Computed values

PET-OMAD-S (machine-learned potential) predicts that KYO2 (space group R-3m) has a volume of 15.7 Å³ per atom.
PBEsol gives LiBaSb (space group P63/mmc) an elastic constant C33 of 44.85 GPa, an elastic constant C44 of 27.89 GPa, a Poisson's ratio (Hill average) of 0.197, a longitudinal speed of sound in a polycrystal of 3.725 km/s, a transverse speed of sound in a polycrystal of 2.287 km/s and an elastic Debye temperature of 239.9 K.
As measured, LiAlSi (F-43m) at ambient pressure has a volume of 17.38 Å³/atom (diffraction). PBEsol predicts that half-Heusler LiAlSi (P = 10 GPa) has a volume of 15.3 Å³ per atom.
PBEsol predicts that half-Heusler NbFeBi has a volume of 18.1 Å³ per atom.
PBEsol predicts that RhCuAg2 (space group P4/mmm) (remark: without LO-TO splitting) has a top optical phonon of 217 cm⁻¹.
In the lab, IrGa (Pm-3m) shows a volume of 13.55 Å³/atom (diffraction). PBEsol predicts that B2 IrGa has a volume of 13.8 Å³ per atom.
PBEsol predicts that CoAl4 (space group I4/m) has a density of states within about 0.2 eV of the Fermi level of 0.469 states/eV per atom, a Drude plasma energy (mean over directions) of 5.120 eV, a Drude plasma energy (in the basal plane) of 4.377 eV, a Drude plasma energy (along c) of 6.351 eV, a resistivity times mean free path, ρλ (mean over directions) of 12.05 10⁻¹⁶ Ω m² and a resistivity times mean free path, ρλ (in the basal plane) of 15.17 10⁻¹⁶ Ω m².
SCAN predicts that B2 NiAl (space group Pm-3m) has a density of states within about 0.4 eV of the Fermi level of 0.423 states/eV per atom.
PBEsol gives TiTa2N3 (space group P-6m2) a resistivity from phonons at 300 K (in the basal plane) of 20.80 μΩ cm, a resistivity from phonons at 300 K (along c) of 106.7 μΩ cm, an electron-phonon coupling constant λ of 0.305 and an electrons' mean free path at 300 K of 7.862 nm.
PBEsol predicts that antifluorite Na2S (remark: without LO-TO splitting) has a top optical phonon of 205 cm⁻¹.
Measurements on unstrained SiC (β, F-43m) find a density of 3.2 g/cm³ (powder). PBEsol gives zinc blende SiC ([001] axis strained uniaxially by -3%) a density of 3.247 g/cm³, a mean distance to the nearest neighbour of 1.882 Å, a shortest distance from C to its first shell of neighbours of 1.882 Å, a longest distance from C to its first shell of neighbours of 1.882 Å and a mean transverse strain of 0.847 %.
PET-OMAD-S (machine-learned potential) predicts that ordered Hf0.75Ti0.25C (space group Pm-3m) has an energy of formation of -0.95 eV per atom.
In the lab, BN (hexagonal (layered), P63/mmc) shows a smallest direct gap of 6.42 eV (film, 300 K, photocurrent excitation spectroscopy). non-SCC DFTB (tight binding) predicts that c-BN ([110] axis strained uniaxially by -1.2%) has a theoretical smallest direct gap of 8.716 eV.
Experimentally, unstrained C (diamond, Fd-3m) has a band gap of 5.3 eV (300 K). PBEsol gives C (space group Fd-3m) (+1.6% uniaxial strain along [001], other dimensions held) a theoretical band gap of 3.79 eV.
PBEsol gives YScIn2N4 (space group I-4m2) an elastic constant C33 of 314.5 GPa, an elastic constant C44 of 117.2 GPa, a Poisson's ratio (Hill average) of 0.262, a longitudinal speed of sound in a polycrystal of 6.788 km/s, a transverse speed of sound in a polycrystal of 3.857 km/s and an elastic Debye temperature of 546.7 K.
r2SCAN gives Mo2RhPt (space group P4mm) a lowest optical phonon at the zone centre (negative if imaginary) of 74.28 cm⁻¹.